Simulation summary

| formula | space group | functional | remark | result | experimental value |
|---|---|---|---|---|---|
| TaGe2(10-10) on a monoclinic HfO2(10-1) substrate | - | r2SCAN+rVV10 | - | shortest interatomic distance across the interface 1.93 angstrom; interface dipole (ID) 0.518 eV | - |
| junction between InAs and AlSb grown on In0.75Al0.25As(001) | - | HSE06 with spin–orbit coupling | - | CBO (second layer − the first layer) 1.21 eV; VBO (first layer − the second layer) -0.276 eV; calculated band gap E_g of the first layer 0.316 eV; calculated band gap E_g of the second layer 1.24 eV | the interface of AlSb with InAs: conduction band offset = 1.35 eV (in size), valence band offset = 0.13 eV (AlSb's edge is the higher, (001) face) |
| Co2Al9(001) on a tetragonal GeO2(100) substrate | - | r2SCAN+rVV10 | - | shortest interatomic distance across the interface 1.74 angstrom; interface dipole (ID) -1.65 eV | - |
| TbZn(100) on an InTaO4(010) substrate | - | r2SCAN+rVV10 | this method failed a lab check: work of separation | work of separation 3.04 J/m^2 | - |
| NaBr(100) on a Li2Se(110) substrate, coincidence cell 2 | - | r2SCAN+rVV10 | - | work of separation 0.465 J/m^2; shortest interatomic distance across the interface 2.79 angstrom; interface dipole (ID) -1.18 eV | - |
| Mg(0001) on a KI(100) substrate | - | r2SCAN+rVV10 | - | shortest interatomic distance across the interface 3.19 angstrom; interface dipole (ID) 0.825 eV | - |
| TaN(10-11) [P-6m2]/cubic ZnS(110) interface | - | r2SCAN+rVV10 with HSE06 band edges | this method failed a lab check: a barrier's change between two metals on one substrate | n-SBH 0.784 eV; p-SBH 2.62 eV | - |
| LaBN2 | No. 167 | r²SCAN | - | mean atomic volume 13.0 Å³ per atom | LaBN2 (P-1): volume = 12.64 Å³/atom (diffraction) |